Calculated properties

[r2SCAN+U] WMoO3 in R3c: formation energy from the elements = -1.7 eV per atom
[r2SCAN+U] Cr₃CsTeO₈ in C2/m, no. 12: formation energy from the elements = -2.0 eV per atom
[r2SCAN+rVV10] Tl₂CaAs₂ in R3̄m, no. 166: formation energy from the elements = -0.5 eV per atom
[r2SCAN] V₂Cr₃Mg₃S₈ in C2, no. 5: formation energy from the elements = -1.2 eV per atom
[r2SCAN0] BeCl₂ in I2₁3, no. 199: formation energy from the elements = -1.7 eV per atom; vs experiment: BeCl2 (α): formation enthalpy -490.4 kJ/mol (298 K)
[r2SCAN+rVV10] KMgBe3N3 in P-31m: formation energy from the elements = -0.9 eV per atom
[r2SCAN] Cu₉Cs₁₀Cl₂₀ in P1̄, no. 2: formation energy from the elements = -1.5 eV per atom
[PBE] LaCo2B2 in I4/mmm: formation energy from the elements = -0.5 eV per atom
[r2SCAN] CdK₂O₂ in Pbcn, no. 60: formation energy from the elements = -1.3 eV per atom
[r2SCAN+U] Ti₂CrO₅ in P1̄, no. 2: formation energy from the elements = -3.0 eV per atom
[r2SCAN] EuAs₂O₄ in C2/m, no. 12: formation energy from the elements = -1.9 eV per atom
[PBE] SrNaSb in Pnma, no. 62: formation energy from the elements = -0.8 eV per atom
[r2SCAN] Cu₂La₂O₅ in Pbam, no. 55: formation energy from the elements = -2.4 eV per atom
[r2SCAN+U] Fe₃Ni₂F₁₀ in C2/m, no. 12: formation energy from the elements = -2.4 eV per atom
[rev-vdW-DF2] Sr₂N in R3̄m, no. 166: formation energy from the elements = -0.7 eV per atom
[r2SCAN+U] Li2TiO3 in C2/m, no spin: formation energy from the elements = -2.9 eV per atom; vs experiment: Li2TiO3 (C2/c): formation enthalpy -1671 kJ/mol, or -2.886 eV/atom (298.15 K, National Bureau of Standards selected value)
[r2SCAN+rVV10] RbS in P6̄2m, no. 189: formation energy from the elements = -1.1 eV per atom
[r2SCANh] Nb₂KRbO₆ in Cm, no. 8: formation energy from the elements = -2.7 eV per atom
[r2SCAN] Cr₂LiO₄ in Pmc2₁, no. 26: formation energy from the elements = -2.3 eV per atom
[r2SCAN+rVV10] ordered Cd₀.₅Zn₀.₅Cl₂ in Fd3̄m, no. 227: formation energy from the elements = -1.2 eV per atom
[PBEsol] Ba2CoSbO6 in C2/c: formation energy from the elements = -2.0 eV per atom
[r2SCAN+rVV10] PbMg₂As₂ in P3̄m1, no. 164: formation energy from the elements = -0.5 eV per atom
[r2SCAN] AuPt₃BaK in R3m, no. 160: formation energy from the elements = -0.6 eV per atom
[r2SCAN+rVV10] RhAgP₂Se₆ in C2/c, no. 15: formation energy from the elements = -0.3 eV per atom